crystal, space group, functional, formation energy per atom [eV atom⁻¹], measured
PdSi2, Fm-3m, r²SCAN, -0.1, -
half-Heusler HfNiSn, F-43m, r²SCAN, -0.7, -
SrH2Cl4, Fdd2, r2SCAN+rVV10, -1.6, -
MnNb2O6, Pbcn, r²SCAN, -2.8, -
rock-salt LaS, Fm-3m, r2SCAN+rVV10, -2.5, formation enthalpy = -2.363 eV/atom (298 K)
Cs2VF5, Pnma, r2SCAN+U, -3.2, -
Ca5VO6, C2/m, HSE, -2.9, -
Zn2SnSiAs4, I-4, r2SCAN+rVV10, -0.3, -
ScTi3N4, Cmmm, r²SCAN, -2.0, -
Ag3Hg2In3Te8, P-4, r2SCAN+rVV10, -0.3, -
Na2ZrBr6, R-3, r2SCAN+rVV10, -1.7, -
half-Heusler LiCdP, -, r²SCAN, -0.6, -
CuAu-type NaBi, -, r²SCAN, -0.4, formation enthalpy = -15.6 kcal/mol (298 K)
KC6O3NH4, P2_1/c, HSE06+D3, -0.6, -
K4Hf5O12, P-3m1, r²SCAN, -3.2, -
2H-CuCrO2, -, r2SCAN+U, -1.8, "CuCrO2 (delafossite 3R, R-3m): formation enthalpy = -670.8 kJ/mol (powder, 298 K, third-law analysis of literature emf data with measured heat capacity)"
Ti2MnCu, Fm-3m, r²SCAN, -0.1, -
BaPtI6, C2/c, r²SCAN, -0.9, -
Al2SiTe, I-42d, HSE, -0.2, -
Sc4FeAl3, P4/mmm, r²SCAN, -0.4, -
Fe13Zn3, Pm-3m, r²SCAN, 0.0, -
Tb11Ni4Zn9, Cmmm, r²SCAN, -0.4, -
Hf2ZnB2, Cmmm, r²SCAN, -0.8, -
Ba3P6O6N8, P-3, r²SCAN, -1.8, -